Calculated properties

tetragonal barium titanium oxide by PBEsol0 => theoretical band gap 4.0 eV [expt.: band gap = 3.2 eV (tetragonal)]
hexagonal HfZrCSe (space group P-6m2, hexagonal) by r²SCAN+rVV10 => theoretical band gap 0.0 eV
hexagonal ZrVPt4Ga2 (space group P-6m2, hexagonal), periodic 1/1 multilayer by GGA-PBEsol => density 13.70 g/cm³, mean distance to the nearest neighbour 2.601 Å, lattice constant a 4.226 Å, lattice constant c 8.326 Å, mean distance from Zr to its 14 nearest neighbours 3.030 Å, mean distance from V to its 14 nearest neighbours 2.915 Å
tetragonal Co2PtPdSi2 (space group P-4m2, tetragonal) by LDA => density of states within about 0.4 eV of the Fermi level 0.649 states/eV per atom
rhombohedral Nb2Ta2Co6AgIr (space group R3m, rhombohedral), periodic 1/1 multilayer by r²SCAN => volume 13 Å³ per atom
Nb2W2C3 (space group C2/m) by GGA-PBEsol => formation energy -0.4 eV per atom
YbPd2Pt (space group P4/mmm) by MACE-MPA-0 (machine-learned potential) => formation energy -0.7 eV per atom
monoclinic TiCl2Br2 (space group P2/c, monoclinic) by HSE06+D3 => theoretical band gap 3.1 eV
hexagonal AgAuIn4 (space group P-6m2, hexagonal), periodic 1/1 multilayer by r²SCAN => density 9.244 g/cm³, mean distance to the nearest neighbour 2.871 Å, lattice constant a 3.466 Å, lattice constant c 13.20 Å, mean distance from Ag to its 6 nearest neighbours 2.903 Å, mean distance from Au to its 6 nearest neighbours 2.838 Å
tetragonal LaCoGeP (space group P4/nmm, tetragonal) by PET-OMat-S (machine-learned potential) => elastic constant C44 37.87 GPa, highest zone-centre vibration of the computed cell 341.8 cm⁻¹, Poisson's ratio (Hill average) 0.251, longitudinal speed of sound in a polycrystal 4.887 km/s, transverse speed of sound in a polycrystal 2.816 km/s, elastic Debye temperature 344.4 K
ZrSiO4 (space group I41/amd) by rigid-ion Morse (force field) => volume 11 Å³ per atom [expt.: volume = 10.94 Å³/atom (diffraction)]
InGaAs2 (space group P3m1), 1 + 1 superlattice by GGA-PBEsol => elastic Debye temperature 269.9 K
Ni2Zn2Ge (space group P-3m1) by HSE => theoretical band gap 0.0 eV
Zr2CuAsP (space group P3m1), 4 + 4 superlattice by optB88-vdW => density of states within about 0.4 eV of the Fermi level 0.456 states/eV per atom
cubic CdAlPd2 (space group Fm-3m, cubic) by PET-MAD-S 1.6 (machine-learned potential) => shear modulus (Hill average) 24.54 GPa, Young's modulus (Hill average) 69.53 GPa, elastic constant C11 152.0 GPa, elastic constant C12 132.0 GPa, elastic constant C44 44.12 GPa, highest zone-centre vibration of the computed cell 225.8 cm⁻¹
trigonal BaSrAt4 (space group P-3m1, trigonal), periodic 2/2 multilayer by HSE06+D3 => theoretical band gap 3.8 eV
trigonal AlGaN2 (space group P3m1, trigonal), periodic 3/3 multilayer by PET-MAD-S 1.6 (machine-learned potential) => bulk modulus 193 GPa
tetragonal Fe4Pt6CoNi (space group P4/mmm, tetragonal), periodic 1/1 multilayer by v2-sregTM => net magnetic moment 1.4 μB per atom
Na2ZnFeF6 (space group C2/m), 1 + 1 superlattice by MACE-MPA-0 (machine-learned potential) => bulk modulus 53 GPa
rhombohedral Ba2PtCu (space group R3m, rhombohedral) by SCAN+rVV10 (remark: doubtful: it includes the strain energy of another functional's geometry) => formation energy -0.5 eV per atom
tetragonal HfNbMn2 (space group P4/mmm, tetragonal) by OFR2 (remark: doubtful: it includes the strain energy of another functional's geometry) => formation energy -0.2 eV per atom
tetragonal FeRuSi4 (space group P4/mmm, tetragonal), periodic 1/1 multilayer by PET-OMat-S (machine-learned potential) => volume 14 Å³ per atom
trigonal Ca2MgH6 (space group P-3m1, trigonal) by GGA-PBEsol => bulk modulus 55 GPa
hexagonal La2AuZnSi2 (space group P-6m2, hexagonal) by SOGGA => volume 22 Å³ per atom